First-principles data

Mg4Cd2TeSe5 (P1), +1% uniaxial strain along [001] by PBEsol → atomic volume 28 A^3/atom
ScCo2Zr (Fm-3m) by r2SCAN → lowest Γ-point phonon frequency excluding acoustic modes (imaginary reported as negative) 175.0 cm-1
Hf2MnRh (P4/mmm), -0.8% strain applied along the [110] axis by r2SCAN → mean transverse normal strain 0.254 %
Mg2Zn2S3Te (Amm2) by MS-PBEl → enthalpy of formation -0.9 eV/atom
CsBC (P-6m2) by PBEsol → theoretical bandgap 0.0 eV
CuSiS3 (Pmma) by HISS → theoretical bandgap 0.0 eV
NbW2C2 (R-3m) by PBEsol+DMFT → maximum long-time d-shell magnetic moment in the paramagnetic phase 0.082 μB, largest instantaneous d-shell magnetic moment 1.642 μB, mass enhancement factor 1.014
La2PdCuGe2 (P-6m2), +1.6% uniaxial strain along [1-100] by SevenNet-0 (machine-learned potential) → lowest Γ-point phonon frequency excluding acoustic modes (imaginary reported as negative) 37.67 cm-1
BSe (R-3m) by rev-vdW-DF2 → lowest Γ-point phonon frequency excluding acoustic modes (imaginary reported as negative) 126.7 cm-1
wolframite-type nickel molybdate, biaxial ε∥ = -3%, (001) plane by r2SCAN (remark: not the ground state) → lowest Γ-point phonon frequency excluding acoustic modes (imaginary reported as negative) 103.7 cm-1
Ba2HfFeO6 (Fm-3m) by PET-OMat-S (machine-learned potential) (remark: without LO-TO splitting) → highest optical phonon frequency at Γ 651 cm-1
ZnSc2Hf (P4/mmm), using the MgSc2Hf cell parameters by r2SCAN → electronic DOS in a window of about ±0.2 eV centered on the Fermi energy 1.036 states/eV per atom, average electron speed at the Fermi level 2.523 10⁵ m/s, directionally averaged bare plasma frequency 3.128 eV, ħω_p,ab 3.518 eV, c-axis unscreened plasma energy 2.148 eV, bulk resistivity × MFP, directional mean 15.35 10⁻¹⁶ Ω m²
InAl4SbAs4 (Imm2), at 6 GPa by HSE06 → theoretical lowest direct band-gap energy E_dir 0.889 eV
La3Bi2Te (Immm) by PBEsol (remark: without LO-TO splitting) → highest optical phonon frequency at Γ 135 cm-1
LaMgAg2In2 (P-3m1) by HSE06 (remark: without LO-TO splitting) → highest optical phonon frequency at Γ 183 cm-1
TiZrGe (Ima2) by optB86b-vdW → atomic volume 18 A^3/atom
WRu3N4 (Pmm2) by r2SCAN → atomic volume 10 A^3/atom
trigonal lithium hexafluorozirconate by TM → enthalpy of formation -3.5 eV/atom
Zr2MoAu (P4/mmm) by PET-MAD-S 1.6 (machine-learned potential) → atomic volume 19 A^3/atom
wolframite InTaO4 (P2/c), +1% biaxial strain in the (001) plane by PBEsol → atomic volume 12 A^3/atom [observed: unstrained InTaO4 (P2/c): volume = 11.98 Å³/atom (diffraction)]
Ir2PdAl3 (P4/mmm), using the Ir2PdGa3 cell parameters by PBEsol → room-temperature resistivity 7 micro-ohm cm
AgBC4P3N (R3m) by PET-OMAD-S (machine-learned potential) → enthalpy of formation 0.9 eV/atom
Fe2PtPd (P4/mmm), biaxial ε∥ = +2.4%, (001) plane by EAM (force field) → atomic volume 13 A^3/atom
LiCd2AlSe4 (I-4), at 4 gigapascals by HLE16 → theoretical lowest direct band-gap energy E_dir 3.031 eV